First-principles data

chalcopyrite CuS2Tl by r²SCAN -> calculated density 6.19 g/cm³, signed distance to the hull of all other phases (positive above) 1 meV per atom, cohesive energy (E_coh) 3.29 eV per atom, DOS at the Fermi level 0.02 per eV per atom [measured: density 6.32 g/cm³ (chalcopyrite)]
(221)-oriented orthorhombic Fe5Pt3 surface in Cmmm, no. 65 by RPBE -> O adsorption energy (RPBE) -0.605 eV
tetragonal CuTi2 in I4/mmm, no. 139 by r²SCAN+rVV10 -> elongation of the equilibrium crystal shape 1, flatness of the equilibrium crystal habit 1.1, fraction of the Wulff shape covered by the predominant {hkl} family 36 %, Wulff-shape surface energy Σγ_hkl A_hkl/ΣA_hkl 2.40 J m-2, formation energy of a 5 nm nanoparticle 0.166 eV per atom, sphericity Ψ of the equilibrium particle shape 0.96
orthorhombic LiNb2O5 in Cmcm, no. 63 by r²SCAN -> calculated density 4.52 g/cm³, signed distance to the hull of all other phases (positive above) 50 meV per atom, cohesive energy (E_coh) 6.33 eV per atom, DOS at the Fermi level 0.14 per eV per atom
(11-3)-oriented monoclinic O6Sr3W surface in P21/c, no. 14 by r²SCAN -> ionization energy 5.24 eV
rhombohedral Ni6O7 in R-3, no. 148 by r²SCAN (remark: the magnetic order is undecided) -> net spin moment 0.15 μB per atom
CdAl2Sb2Te in P3m1, neutral Al vacancy by r²SCAN+rVV10 -> net moment change per monovacancy (ΔM_vac) 1 Bohr magnetons
α-CNa2O3 by r²SCAN -> V/N 12.0 Å3/atom [measured: CNa2O3 (C2/m): volume 11.52 Å³/atom (diffraction)]
cubic AlGa3P4 in P-43m, no. 215, Zn(Ga) defect by derived from HSE06 and from a hydrogen-like model (on r²SCAN's band mass) -> energy separation between the dopant's acceptor level and the closer band edge 0.08 eV
rhombohedral CuF6Na3 in R-3, no. 148 by r²SCAN+U+rVV10 -> shear modulus 20 GPa, elastic modulus (E) 53 GPa
TlCa2Cl5 in Cmcm by r²SCAN+rVV10 -> calculated density 3.37 g/cm³, signed distance to the hull of all other phases (positive above) 33 meV per atom, cohesive energy (E_coh) 4.04 eV per atom
cubic LaAlO3 in Pm-3m, (110) surface by G0W0@r²SCAN, with the vacuum from r²SCAN (remark: about 1.4 eV less on a face of like energy; the crystal distorts in a learned potential) -> electron affinity χ of the lowest-energy surface from G_0W_0 2.45 eV, E_vac − E_VBM (G0W0, lowest-energy surface) 7.77 eV
monoclinic Hg7MgS32Zn24 in Cm, no. 8 by r²SCANh -> calculated band gap including spin-orbit coupling 2.51 eV, calculated density 5.00 g/cm³, signed distance to the hull of all other phases (positive above) 15 meV per atom
(110)-oriented tetragonal BaCu4S4 surface in I4/m, no. 87 by r²SCAN -> electron work function 3.27 eV
SrAl4 in I4/mmm, (101) surface by r²SCAN+rVV10 -> electron work function 3.01 eV [measured: SrAl4 (body-centred tetragonal, I4/mmm): work function 3.05 eV (film, (001) face, UPS secondary electron cutoff)]
triclinic NiO8V3 in P1, no. 1 by r²SCAN+U -> shear modulus 62 GPa, elastic modulus (E) 164 GPa